First-principles data

Calculations on neutral interstitial S in Sn4S5Te3 (space group #156) (36-atom simulation cell, with respect to the elemental phases) with LDA (remark: doubtful: it includes the strain energy of another functional's geometry) yield a formation energy of -0.09 eV.
With r²SCAN, we obtain for ZnIn2SiO6 (space group #148) a lattice constant a of 5.271 Å and a lattice constant c of 12.97 Å.
With r²SCAN, we obtain for the (010) NaAlSe2 surface (space group #15) (4.4 Å slab) an ionization potential of 6.04 eV.
Calculations on the (11-20) Ti2V2CN3 surface (space group #166) (5.9 Å slab) with GGA-PBEsol yield a density of states within about 0.2 eV of the Fermi level of 0.520 states/eV per atom.
With optB88-vdW, we obtain for Sn on the Ga site in Sc2Ir3Ga (space group #164) (1 out of 6) a density of states within about 0.4 eV of the Fermi level of 0.429 states/eV per atom.
With PET-MAD-S 1.6 (machine-learned potential), we obtain for the (11-20) surface of AuAg (space group P-6m2) (4.3 Å film) a surface energy of 1.06 J/m².
Calculations on Al on the Fe site in CaMnFeSi2 (space group #119) (1 out of 5) with HSE06 (remark: doubtful: it includes the strain energy of another functional's geometry) yield a substitution energy of -1.74 eV.
With BLYP, we obtain for P on the S site in Mg4STe3 (space group #25) (1 out of 4) a calculated widest gap near the Fermi level of 1.760 eV and a calculated gap between filled and empty levels of 0.160 eV.
Calculations on HfPdSb (space group P-62m) with HSE06 yield a density of states within about 0.4 eV of the Fermi level of 0.514 states/eV per atom.
With HSE06, we obtain for a neutral P-on-Sb antisite (site 3 of 4) in InGa4PSb4 (space group #160) (30-atom simulation cell, with respect to the elemental phases) (remark: doubtful: it includes the strain energy of another functional's geometry) a formation energy of -0.17 eV.
Calculations on a neutral Se vacancy (site 1 of 4) in a sheet of Pt3Se4Te2 (27-atom cell) with GGA-PBEsol yield a calculated gap between filled and empty levels of 0.136 eV.
Calculations on In substituting for Si in Sc3Zn4Si2 (space group P31m) (1 in 6) with MACE-MPA-0 (machine-learned potential) yield a substitution energy of 1.23 eV.
With optB88-vdW, we obtain for the (110) surface of Ti3Se4 (space group C2/m) (13.3 Å film) a work function of 4.73 eV.
Calculations on the (10-11) Ni2AuIn4 surface (space group #166) (7.2 Å slab) with LDA yield a density of states within about 0.2 eV of the Fermi level of 0.588 states/eV per atom.
Calculations on La2CuSbS5 (space group #46) with HSEsol yield a calculated widest gap near the Fermi level of 2.351 eV and a calculated gap between filled and empty levels of 2.351 eV. Experimentally, La2CuSbS5 (Ima2) has a band gap of 2.06 eV.
With HSE06, we obtain for Mg2ScZn (space group #99) (remark: doubtful: it includes the strain energy of another functional's geometry) a formation energy of -0.13 eV per atom.
Calculations on the (100) AuCu5 surface (space group #65) (9.2 Å slab) with EAM (force field) yield a surface energy of 1.42 J/m².
Calculations on a neutral Ag-on-In antisite in Ca2AgIn (space group #225) (32-atom simulation cell, with respect to the elemental phases) with LDA (remark: doubtful: it includes the strain energy of another functional's geometry) yield a formation energy of 0.65 eV.
Calculations on N on the Se site (next to 1 Ta and 2 W) in Ta2NbWSe8 (space group #25) (1 out of 16) with MACE-MPA-0 (machine-learned potential) (remark: doubtful: it includes the strain energy of another functional's geometry) yield a substitution energy of 1.31 eV.
With HSE06, we obtain for a neutral K vacancy in CsKNa2Te2 (space group P4mm) (24-atom cell, from the pure elements) (remark: doubtful: it includes the strain energy of another functional's geometry) a formation energy of 2.95 eV.
Calculations on the (110) surface of Ir2ZnGa (space group P4/mmm) (8.5 Å film) with r²SCAN yield a work function of 5.02 eV.
With r2SCAN-L, we obtain for Al on the Fe site in V6FeIr (space group #200) (1 out of 4) a density of states within about 0.4 eV of the Fermi level of 0.869 states/eV per atom.
Calculations on a (001) film of Ni5SnAs2 (about 11 Å thick (on the ordered crystal's own axes), with Bi for the outermost As) with GGA-PBEsol yield a work function of 4.18 eV.
Calculations on Sb on the P site in CaFeIrP2 (space group #119) (1 out of 10) with LDA (remark: doubtful: it includes the strain energy of another functional's geometry) yield a substitution energy of 2.86 eV.